First-principles data

At the AM05 level, the (010) face of TlVO3 in Pbcm (slab thickness = 16.4 Å) shows an electron affinity χ of 4.02 eV. At the WC level, a (110)-oriented film of GaN (approximately 8 Å thick, with B on the outermost Ga sites) shows an electron affinity χ of 5.07 eV. According to PBE+D3(BJ), a 2D sheet of GeP in C2/m (2L) has an electron affinity χ of 4.21 eV. According to revTPSS, the (010) face of ordered GeS0.2Se0.4Te0.4 in Cm (slab thickness = 4.0 Å) has an electron affinity χ of 3.98 eV. According to rev-vdW-DF2, the (100) face of SnSi2Ge3 in Pmn21 (6.2 Å thick hydrogen-passivated film) has an electron affinity χ of 3.46 eV. According to HSE06, the (001) face of theta-Al2O3 (slab thickness = 10.9 Å) has an electron affinity χ of 3.28 eV. Experiment gives Al2O3 (phase not stated) an electron affinity of 1.35 eV. According to r2SCAN+D3(BJ), a 2D sheet of ordered In0.5Ga0.5Se in C2/m (4L) has an electron affinity χ of 4.35 eV. According to PBE, a 2D sheet of Zn3SiGe2Cl18 has an electron affinity χ of 5.19 eV. According to RPBE, the (11-20) face of α-NaFeO2-type KBiS2 (slab thickness = 8.2 Å) has an electron affinity χ of 2.21 eV. At the rev-vdW-DF2 level, a sheet of BN in P-6m2 (1 layer) shows an electron affinity χ of 1.68 eV. When BN (cubic, F-43m) is measured, the electron affinity is -0.3 eV. According to LDA, a 2D sheet of beta-GaSe (1-layer) has an electron affinity χ of 4.20 eV. Measurements on GaSe (phase not stated) find an electron affinity of 3.35 eV. At the LDA level, a 2D sheet of ZnTiSb2 in R3m (1-layer) (remark: doubtful) shows an electron affinity χ of 4.54 eV. According to PBE, the (010) face of ordered Ga1.5Al0.5AsBi in Cm (slab thickness = 8.6 Å) has an electron affinity χ of 3.80 eV. At the HSE06@PBE level, a (100) film of GaAl2As3 (about 8 Å thick ({110} on the underlying cubic axes)) shows an electron affinity χ of 3.81 eV. According to LDA, a sheet of ScSbS2Te (remark: doubtful) has an electron affinity χ of 5.03 eV. According to PBE+D3, the (001) face of rock-salt CaSe (slab thickness = 14.7 Å) has an electron affinity χ of 2.54 eV. In the lab, CaSe (Fm-3m) shows an electron affinity of 2.32 eV (temperature dependence of conductivity and thermionic emission). At the rev-vdW-DF2 level, a 2D sheet of α-SnO in P4/nmm (2L) shows an electron affinity χ of 3.55 eV. Measurements on SnO (P4/nmm) find an electron affinity of 3.8 eV (printed film about 4 nm thick, UPS). According to PBEsol, the (11-20) face of ordered Ge0.75Sn0.25 in P3m1 (4.2 Å thick hydrogen-passivated film) has an electron affinity χ of 2.87 eV. According to rev-vdW-DF2, a 2D sheet of GeSb2Se4 in R3m (1-layer) (remark: doubtful) has an electron affinity χ of 5.75 eV. According to PBE0@PBE, the (110) face of sphalerite-type CdTe (slab thickness = 7.0 Å) has an electron affinity χ of 3.30 eV. When CdTe (F-43m) is measured, the electron affinity is 4.5 eV (300 K). According to PBEsol, the (11-20) face of ordered Mg0.5Zn0.5O in P3m1 (slab thickness = 9.8 Å) has an electron affinity χ of 3.71 eV. According to PBE0@PBE, a 2D sheet of α-PtO2 in P63mc (5L) (remark: doubtful) has an electron affinity χ of 4.85 eV. At the LDA level, a 2D sheet of HfSSe in P3m1 (2L) (remark: doubtful) shows an electron affinity χ of 5.33 eV. According to PBE+D3, the (100) face of ordered Ga0.2Al0.8As in I-4 (slab thickness = 9.0 Å) has an electron affinity χ of 4.33 eV. At the PBE+D3 level, the (100) face of HInO2 in Pmn21 (slab thickness = 10.0 Å) shows an electron affinity χ of 4.98 eV. At the PBEsol level, the (11-20) face of Ga2AlP2As in P3m1 (slab thickness = 9.8 Å) shows an electron affinity χ of 4.53 eV. At the rev-vdW-DF2 level, a sheet of SnPtS4 in C2/m (1 layer) shows an electron affinity χ of 5.08 eV. According to PBEsol, the (11-20) face of AlBN2 in R3m (slab thickness = 5.7 Å) has an electron affinity χ of 2.72 eV. At the RPBE level, the (110) face of AlN in F-43m (slab thickness = 10.9 Å) shows an electron affinity χ of 2.98 eV. In the lab, AlN (P63mc) shows an electron affinity of 1.9 eV. At the PBEsol level, the (010) face of ordered Zr0.5Ti0.5S2 in P21/m (slab thickness = 7.3 Å) shows an electron affinity χ of 5.07 eV. According to PBEsol, the (100) surface of SnSiO4 in Pmn21 (7.4 Å film) has an electron affinity χ of 5.91 eV. According to PBE+D3, the (100) face of Na2BiSbO4 in C2 (slab thickness = 14.7 Å) has an electron affinity χ of 4.01 eV.